Calculated properties

crystal; symmetry; case; measured; theory; remark; result
tetragonal BaIn₄; I4/mmm; -; -; DFT (PBEsol); -; resistivity of a square wire of width 8 nm at 300 K 54.9 micro-ohm cm
NaCl-type scandium monoselenide; -; -; -; anisotropic Eliashberg theory in PBEsol; -; Tc obtained by solving the anisotropic Eliashberg equations 8.4 K
orthorhombic Ba₂HfTe₂Se₂; Pnma; -; -; r²SCAN+rVV10; -; "density ρ 5.76 g/cm^3; decomposition energy (negative if stable) 131 meV atom⁻¹; cohesive energy (E_coh) 4.84 eV atom⁻¹"
orthorhombic Be₂BrF₃; Ima2; -; -; r2SCAN meta-GGA; -; mean atomic volume 17.2 Å^3/atom
orthorhombic LaSi (lanthanum monosilicide); Cmcm; -; -; r2SCAN meta-GGA; -; magnetic moment 0.00 Bohr magnetons per atom
hexagonal Li₂O (lithium oxide); P6₃mc; -; Li2O (Fm-3m): volume 8.26 Å³/atom (diffraction); r2SCAN meta-GGA; -; mean atomic volume 8.2 Å^3/atom
rhombohedral CsRh₃PbS₂; R3̄m; -; -; r2SCAN meta-GGA; -; "transport spin polarization (negative if minority spins dominate) 0.0 %; lowest plasma frequency ωp along any direction 0.40 eV; maximum plasma frequency over all directions 2.04 eV; ρ0λ 39.1 10⁻¹⁶ Ω m²; ρλ figure of merit along the optimum axis 26.8 10⁻¹⁶ Ω m²; product of bulk resistivity and mean free path along the least favourable axis 497.2 10⁻¹⁶ Ω m²"
rhombohedral NaAl(SO₄)₂ (sodium aluminum sulfate); R3̄; -; -; r2SCAN meta-GGA; -; "ε∞ 2.43; lowest optic-mode frequency ω_opt,min -26 cm-1; top of the phonon spectrum at Γ with the LO–TO correction applied 1309 cm-1"
cubic NiAl₂; Fm3̄m; -; -; DFT (PBEsol); -; "density ρ 4.19 g/cm^3; D(EF) 0.43 per eV per atom"
tetragonal CsLi₂BN₂; I4/mmm; -; -; DFT (PBEsol); -; enthalpy of formation -0.67 eV atom⁻¹
monoclinic Tl₂HgS₂; P2₁/c; temperature: 300; -; r2SCAN meta-GGA; -; "lattice contribution to the thermal conductivity at 300 K, maximized over direction (Boltzmann equation, r2SCAN functional) 0.57 W/mK; average LTC at 300 K excluding isotope scattering, from r2SCAN Boltzmann transport calculations 0.44 W/mK; r2SCAN BTE 4ph share of heat-carrying phonon scattering at T = 300 K 22 %; κ-weighted median phonon MFP (r2SCAN, BTE, 300 K) 2.8 nm"
tetragonal In₄Sn; I4/m; -; -; r²SCAN+rVV10; -; "planar-surface αs 11 %; −ε1/ε2 at 633 nm 2.10; optical reflectance for 633 nm light 88 %; visible light transmittance of a film 10 nm thick 13 %; polarization-dependent reflectance difference (633 nm) 3 points; avg. imaginary dielectric constant from band-to-band transitions (800–2500 nm) 54.3"
ScTaRh2; Fm-3m; -; -; r2SCAN meta-GGA; -; mean atomic volume 16.2 Å^3/atom
rhombohedral Nb₂CN; R3̄m; -; -; r2SCAN meta-GGA; -; "planar-surface αs 34 %; −ε1/ε2 at 800 nm 0.17; optical reflectance for 800 nm light 69 %; visible light transmittance of a film 10 nm thick 23 %; polarization-dependent reflectance difference (800 nm) 13 points; second-highest principal plasma energy divided by the highest 1"
orthorhombic Li₅Sr₂Sb₄; Immm; -; -; r²SCAN+rVV10; -; magnetic moment 0.00 Bohr magnetons per atom
monoclinic GaSiP; P2₁; -; -; HSE06 hybrid DFT; -; "calculated minimum direct energy gap 2.35 eV; density ρ 3.26 g/cm^3"
tetragonal LaThZn₂; P4/mmm; -; -; r2SCAN meta-GGA; -; calculated band gap 0.00 eV
cubic Cs₂TlScI₆; Fm3̄m; -; -; HSE06 hybrid DFT; -; calculated minimum direct energy gap 3.44 eV
rock-salt silver chloride; Fm3̄m; -; electron mass 0.302 m_e; r2SCAN meta-GGA; -; conduction-band effective mass 0.29 m₀
SnGeO4; Cmmm; -; -; HSE06 hybrid DFT; -; "calculated minimum direct energy gap 3.06 eV; density ρ 6.66 g/cm^3; decomposition energy (negative if stable) 51 meV atom⁻¹"
tetragonal KCuI₂; I4/mcm; -; -; r²SCAN+rVV10; -; mean atomic volume 30.9 Å^3/atom
beta-copper(I) azide; -; -; CuN3 (tetragonal, I41/a): density 3.26 g/cm³ (298 K); r2SCAN meta-GGA; -; "density ρ 3.61 g/cm^3; decomposition energy (negative if stable) 556 meV atom⁻¹; cohesive energy (E_coh) 4.02 eV atom⁻¹"
monoclinic Sr₂(CN₂)Cl₂; C2/m; -; -; r2SCAN meta-GGA; -; magnetic moment 0.00 Bohr magnetons per atom
Be2B3P7O24; P2; -; -; r²SCAN+rVV10; without LO-TO splitting; highest phonon wavenumber at q = 0 (without LO–TO splitting) 1314 cm-1